Computed values

Crystal; Space group; System; Method; Remark; Result; observed
As2S3; P-1; -; PBE+D3(BJ); -; mean atomic volume 24 Å³ per atom; volume 24.42 Å³/atom (diffraction)
MnNiSeTe; P3m1, trigonal; (11-20)-oriented surface, 3.9 Å film; GGA-PBE; doubtful; calculated bandgap 0.0 eV; -
GaAl2PAs2; P3m1; neutral Li interstitial, 24-atom cell; GGA-PBEsol; -; max. displacement of host atoms 0.066 Å; -
Al4As2In3P5; P1, triclinic; Sb dopant on an As site (Sb_As) (next to 1 Al and 3 In), 1 in 4; SevenNet-l3i5 (machine-learned potential); -; ΔE_sub 0.6 eV; -
W7Mo; C2/m; Zr substituting for W (site 3 of 4), 1 in 21; GGA-PBEsol; -; ΔE_sub -0.1 eV; -
rhombohedral MoS2; -; nanosheet, 2 layers; LDA; doubtful; ionisation energy 5.7 eV; MoS2 (2H monolayer, P63/mmc): ionisation energy 6.02 eV (monolayer, UPS)
Se2Si; I-42d, tetragonal; (110)-oriented surface, 6.0 Å film; GGA-PBE; -; surface energy γ 0.4 J m⁻²; -
MnP-type PW; Pnma, orthorhombic; (001)-oriented surface, 6.3 Å film; GGA-PBEsol; -; work function Φ 4.9 eV; -
vanadium tantalum telluride VTaTe4; P2/m, monoclinic; nanosheet, 1 layer; PBE+D3(BJ); -; "D(E) averaged from about 0.2 eV below to about 0.2 eV above EF 0.507 states/eV per atom; DOS spin polarization near EF 7.97 %; largest on-site spin moment 1.308 μB"; -
cobalt boride CoB; Pnma, orthorhombic; (001)-oriented surface, 3.9 Å film; GGA-PBEsol; -; work function Φ 5.3 eV; -
2H-Te2W; -; nanosheet, 1 layer; LDA (VWN); -; hole effective mass mh* harmonically averaged over directions 0.424 m₀; -
mercury zinc telluride HgZnTe2; R3m, rhombohedral; (11-20)-oriented surface, 8.9 Å film; HSEsol; -; calculated bandgap 1.8 eV; -